Calculated properties

## Al₂Th (space group I4₁/amd)
DFT (r2SCAN) results
K0: 93 GPa

## NiO₃H₂ (space group P2₁2₁2₁)
r2SCAN+U results
K0: 54 GPa

## Bi₅Ti₃Ra (space group P6/mmm)
r2SCAN+rVV10 results
K0: 47 GPa

## Ru₄Ti₈Cu₉Ca₂O₃₆ (space group Immm)
DFT (r2SCAN) results
K0: 225 GPa

## Th₃O₄Te₂ (space group I4/mmm)
r2SCAN+rVV10 results
K0: 58 GPa

## Zn₃Ni₂Ca₆As₆ (space group P6̄2m)
r2SCAN+rVV10 results
K0: 56 GPa

## TiHf₃RbN₅ (space group R3̄m)
DFT (r2SCAN) results
K0: 177 GPa

## Y2CdSe4 (space group Pnma)
r2SCAN+rVV10 results
K0: 57 GPa

## Ti₃Mg₅O₈ (space group P6̄m2)
DFT (r2SCAN) results
K0: 197 GPa

## anatase-type zirconium(IV) oxide
DFT (r2SCAN) results
K0: 185 GPa
expt.: ZrO2 (P21/c): bulk modulus 187 GPa (single crystal, average of single-crystal elastic constants from Brillouin scattering)

## Ce₂Sr₂O₅ (space group Cmcm)
DFT (r2SCAN) results
K0: 102 GPa

## Ni₅SiO₇ (space group C2/m)
r2SCAN+U results
K0: 190 GPa

## CaScGaO4 (space group Pnma)
DFT (r2SCAN) results
K0: 174 GPa

## Sr₄KP₂I₃ (space group Immm)
DFT (r2SCAN) results
K0: 25 GPa

## Th2N (space group R-3m)
DFT (r2SCAN) results
K0: 70 GPa

## Mg2SnI6 (space group P-31m)
r2SCAN+rVV10 results
K0: 17 GPa

## HfLuF₇ (space group P2₁/c)
DFT (r2SCAN) results
K0: 56 GPa

## iron(III) molybdate (Fe₂Mo₃O₁₂) (space group Ia3̄d)
r2SCAN+U results
K0: 51 GPa

## Fe3Al3Si2 (space group P1)
DFT (r2SCAN) results
K0: 151 GPa

## Nb₂S₃ (space group P6₃22)
DFT (r2SCAN) results
K0: 103 GPa

## CuMg4O5 (space group C2/m)
r2SCAN+U results
K0: 168 GPa

## InHoTl₂S₄ (space group R3̄m)
r2SCAN+rVV10 results
K0: 55 GPa

## Li₄Cu(C₆H₄O₃N)₄(OH)·3H₂O (space group P1)
r2SCAN+D4 results
K0: 23 GPa

## Li₃PoF (space group Pm3̄m)
r2SCAN+rVV10 results
K0: 40 GPa